First-principles data

ordered Sn0.75Ge0.25O2 (Pmmm), under +2.25% shear between [001] and [010]; revPBE+D3; average electron effective mass: 0.23 mₑ
Ag2 Co1 Cu1 (Pmm2), external pressure of 6 GPa; EAM (force field); cell volume per atom: 14.0 Å³/atom
Cr1 S4 Ta1 (P-6m2), external pressure of 0.5 GPa; optB88-vdW; density of states N(E) averaged over approximately EF ± 0.2 eV: 0.446 states/eV per atom
Lu1 Na1 S2 (R-3m), under +2.4% shear between [1-100] and [11-20]; PET-OMat-S (machine-learned potential) (remark: without LO-TO splitting); ω_max(Γ): 278 cm-1
wurtzite AlN; HSE06+D3(BJ); theoretical smallest valence-to-conduction band gap at the same k-point: 5.562 eV; vs observed: band gap = 6.0 eV (direct)
ordered Sn0.5Ge0.5O2 (Cmmm), uniaxial [010] strain of +2.4%, laterally clamped; HSE06@PBE; theoretical band gap Eg: 2.61 eV
rutile HfO2; PBE; E_form: -3.44 eV/atom; vs observed: HfO2 (phase not stated): formation enthalpy = -271.1 kcal/mol (298 K)
Mg1 N2 Rb1 Sc1 (P-4m2); r2SCAN; directionally averaged hole effective mass (harmonic mean): 1.612 mₑ
ordered Hf0.5Zr0.5W2 (F-43m); r2SCAN; theoretical band gap Eg: 0.00 eV
zeta-FeZn13, biaxially strained by -1% in the (001) plane; LDA; density of states N(E) averaged over approximately EF ± 0.4 eV: 0.308 states/eV per atom; DOS spin polarization near EF: -6.94 %; maximum local spin moment: 0.345 μB
cubic perovskite CdTiO3; PBE (remark: doubtful: it includes the strain energy of another functional's geometry); E_form: -2.04 eV/atom; vs observed: CdTiO3 (R-3): formation enthalpy = -1231 kJ/mol (298 K, Barin's thermochemical tables)
cinnabar-type HgSe (P3221), -0.5% biaxial strain in the (0001) plane; SevenNet-l3i5+D3(BJ) (machine-learned potential); elastic strain energy: 0.137 meV/atom; average in-plane normal stress (+ tensile, − compressive): -0.169 GPa
Cu5 Pd1 Sn6 (P-3m1); PBEsol; density of states N(E) averaged over approximately EF ± 0.4 eV: 0.333 states/eV per atom
As2 Na1 Sn2 (R-3m); PET-OMat-S (machine-learned potential); cell volume per atom: 26.9 Å³/atom; vs observed: volume = 25.55 Å³/atom (diffraction)
LiBiO3 (R3c), on the lattice of LiNbO3; HSE06@PBE; theoretical smallest valence-to-conduction band gap at the same k-point: 2.284 eV; vs observed: unstrained LiBiO3 (Pccn): optical gap = 1.63 eV (diffuse reflectance)
Ti2TaCo6Al3 (Pmm2), +1% biaxial strain in the (001) plane; PBEsol; theoretical band gap Eg: 0.00 eV